Calculated properties

Q: What does DFT-HSE06 give for TbLa$_{2}$Cs$_{3}$Te$_{6}$ (C2/m, #12) (remark: 4f levels left out)?
A: The calculated minimum direct band gap is 2.53 eV, the calculated band gap with SOC is 1.83 eV and the calculated direct band gap with SOC is 2.41 eV.

Q: What does DFT-HSE06 give for GaBa$_{2}$O$_{3}$F (P4/nmm, #129)?
A: The calculated minimum direct band gap is 4.27 eV and the calculated band gap with SOC is 3.82 eV.

Task: estimate the DFT-HSE06 result for CrCoTlCl$_{6}$ (C2, #5).
Answer: calculated minimum direct band gap 3.48 eV and calculated band gap with SOC 3.00 eV

Q: What does r²SCAN+rVV10 give for HoSmRb$_{2}$Se$_{4}$ (P2/m, #10) (remark: 4f levels left out)?
A: The calculated minimum direct band gap is 2.19 eV.

Task: estimate the DFT-HSE06 result for MnCoS$_{4}$ (P2$_{1}$/c, #14).
Answer: calculated minimum direct band gap 0.55 eV

Q: What does DFT-HSE06 give for BiPbLiCl$_{6}$ (P$\bar{3}$1c, #163)?
A: The calculated minimum direct band gap is 3.91 eV, the calculated band gap with SOC is 2.69 eV and the calculated direct band gap with SOC is 2.69 eV.

Task: estimate the DFT-HSE06 result for Nb$_{2}$TiBi$_{2}$PbSrO$_{12}$ (I4mm, #107).
Answer: calculated minimum direct band gap 3.18 eV, calculated band gap with SOC 2.35 eV and calculated direct band gap with SOC 3.18 eV

Task: estimate the GW (G₀W₀@r²SCAN) result for α-hexacelsian (barium aluminosilicate).
Answer: calculated minimum direct band gap 8.47 eV, Z factor at the valence band edge 0.81, Z factor at the conduction band edge 0.88, calculated band gap with SOC 8.27 eV and calculated direct band gap with SOC 8.46 eV

Task: estimate the DFT-HSE06 result for IrBa$_{2}$O$_{4}$ (P2$_{1}$/c, #14).
Answer: calculated minimum direct band gap 2.33 eV
Experimentally, IrBa2O4 (I4/mmm) has a band gap of 0.11 eV (film, 295 K, optical absorption edge).

Task: estimate the DFT-HSE06 result for TlSmTe2 (R-3m) (remark: 4f levels left out).
Answer: calculated minimum direct band gap 1.82 eV, calculated band gap with SOC 0.81 eV and calculated direct band gap with SOC 1.65 eV

Task: estimate the r²SCAN+rVV10 result for CsTlSe4 (Cm).
Answer: calculated minimum direct band gap 0.28 eV and calculated band gap with SOC 0.14 eV

Q: What does GW (G₀W₀@r²SCAN) give for thortveitite (scandium disilicate) (C2/m, #12)?
A: The calculated minimum direct band gap is 8.00 eV, the Z factor at the valence band edge is 0.79 and the Z factor at the conduction band edge is 0.80.